crystal & space group & case & method & volume [Å³ per atom] & experiment \\
\hline
ZrTi$_{3}$Si$_{4}$ (zirconium titanium silicide) & Pm & - & PET-MAD-S 1.6 (machine-learned potential) & 15.6 & - \\
K6MnSe4 & P63mc & spins alternating (0001) planes & PBEsol & 31.9 & K6MnSe4 (P63mc): volume 32.69 Å³/atom (diffraction) \\
W$_{2}$MoSi$_{6}$ (tungsten molybdenum silicide) & C222 & under biaxial strain of -2% in the (001) plane & PBEsol & 13.0 & - \\
SrMgOS & R3m & at p = 4 GPa & PET-MAD-S 1.6 (machine-learned potential) & 16.9 & - \\
Mn$_{4}$GaAlB$_{4}$ (manganese gallium aluminum boride) & Cmmm & under biaxial strain of +2% in the (010) plane & MACE-MPA-0 (machine-learned potential) & 9.4 & - \\
LiGa & Fd-3m & - & r2SCAN & 15.0 & volume 14.67 Å³/atom (diffraction) \\
ZrSnS2Se2 & Pm & - & LDA & 23.3 & - \\
GaAlB$_{2}$As$_{4}$ & Pmm2 & - & PBEsol & 18.3 & - \\
zinc-blende MnTe & - & at p = 3 GPa & MACE-MPA-0 (machine-learned potential) & 30.3 & MnTe (P63/mmc) at ambient pressure: volume 25.70 Å³/atom (300 K, diffraction) \\
GeSi$_{7}$ & P3m1 & - & PET-OMat-S (machine-learned potential) & 20.8 & - \\
SbO2 & Fm-3m & at 16 GPa & PET-OMat-S (machine-learned potential) & 11.4 & SbO2 (Pna21) at ambient pressure: volume 12.90 Å³/atom (diffraction) \\
Sr$_{2}$MgWO$_{6}$ (strontium magnesium tungsten oxide) & I4/m & +0.8% uniaxial deformation along [001] & PBEsol & 12.3 & - \\
Sb$_{2}$AsPO$_{10}$ & C2 & - & PET-OMAD-S (machine-learned potential) & 13.1 & - \\
GeSi$_{3}$O$_{8}$ & P3 & - & PBEsol & 16.2 & - \\
SiGe & Cm & - & GFN1-xTB (tight binding) & 23.2 & - \\
CrNbO$_{4}$ (chromium niobium oxide) & I$\bar{4}$m2 & under biaxial strain of +1% in the (110) plane & r2SCAN & 12.1 & - \\
MgZn$_{3}$O$_{4}$ (magnesium zinc oxide) & P3m1 & under biaxial strain of -1.2% in the (11$\bar{2}$0) plane & PET-OMat-S (machine-learned potential) & 12.2 & - \\
ScTi$_{6}$W intermetallic & P$\bar{6}$m2 & - & PBE & 17.7 & - \\
In2PCl & R-3m & - & PET-OMat-S (machine-learned potential) & 25.7 & - \\
Nb$_{2}$W$_{2}$Mo intermetallic & Cm & - & PET-OMat-S (machine-learned potential) & 16.8 & - \\
Sc2GaN3 & Pm & - & PET-MAD-S 1.6 (machine-learned potential) & 13.4 & - \\
CsRbGe$_{2}$Br$_{6}$ & Pm & - & PET-MAD-S 1.6 (machine-learned potential) & 37.8 & - \\
PdAuSn6Bi2 & P2 & -1.2% biaxial strain in the (100) plane & PBEsol & 25.0 & - \\
HfNb2VC4 & R3m & +1% biaxial strain in the (0001) plane & rev-vdW-DF2 & 11.1 & - \\